First-principles data

formula; space group; case; theory; remark; result; measured
beta-cristobalite-type GeO2; I-42d; Mn-for-Ge substitution (Mn_Ge); r²SCAN, against HSE06's band edges; -; "donor level below the CBM 3.14 eV; EA − EV 4.03 eV; depth of the deepest energy level introduced by manganese 2.63 eV"; -
Pt2Si; I4/mmm; (001) surface; r²SCAN+rVV10; -; surface energy per unit area 1.9 J/m^2; -
ReRuAlSi2; I4mm; -; r²SCAN, at 300 K with vibrations; -; r2SCAN volume at 300 K including vibrational effects 13.25 Å3/atom; -
Sc3Co2C3; I4/mmm; -; DFT (r2SCAN); -; "mass per unit volume 4.59 g/cm³; energy relative to competing phases 110 meV per atom; energy of cohesion 5.90 eV per atom; N(EF) 0.29 per eV per atom"; -
Co4Zn2N; Cmmm; -; DFT (r2SCAN); -; total magnetic moment per atom 0.7 μB per atom; -
Ba2TiO4; Fmm2; -; hybrid DFT (HSE06); -; volume 15 Å3/atom; Ba2TiO4 (P21/c): volume 17.65 Å³/atom (diffraction)
In2(TeO3)3; P63/m; -; DFT (PBEsol); -; E_f -1.2 eV per atom; -
CdBeTe2; P-4m2; -; DFT (r2SCAN); -; volume 29 Å3/atom; -
Y3BiO6; R-3; -; DFT (r2SCAN); -; volume 15 Å3/atom; -
InSiTe3; P-31m; neutral Te vacancy defect (Vac_Te); HSE06+D3; -; net magnetic moment of the vacancy supercell relative to the pristine supercell 0.00 μ_B; -
CsCo3Ge4; R-3m; -; r²SCAN+rVV10; -; E_f -0.1 eV per atom; -
Ag7CdZnGa7Te4S12; P1; non-spin-polarized; DFT (r2SCAN); -; E_f -0.6 eV per atom; -
NbGe2; P6222; -; DFT (r2SCAN); -; "mass per unit volume 8.15 g/cm³; energy relative to competing phases -33 meV per atom; energy of cohesion 5.06 eV per atom; N(EF) 0.47 per eV per atom"; density 8.295 g/cm³ (CrSi2 type, X-ray density)
LiRh4In5; C2/m; (101) face; r²SCAN+rVV10; -; WF 4.5 eV; -
LaYGe2O7; Imma; -; G0W0 from r²SCAN (with r²SCAN's spin-orbit coupling added); -; "calculated lowest direct energy gap at the G0W0 level including spin–orbit interaction 5.32 eV; calculated energy of the minimum direct gap above Eg in G₀W₀ with SO coupling 0.23 eV"; -
Ni8In3GaN2; P21/m; (001) surface; DFT (r2SCAN); on (001), nearest to Ni, at a higher saddle than the lowest, with the bond at 1.22 Å; transition-state energy ETS for dissociative adsorption of CO2 (r²SCAN) 0.42 eV; -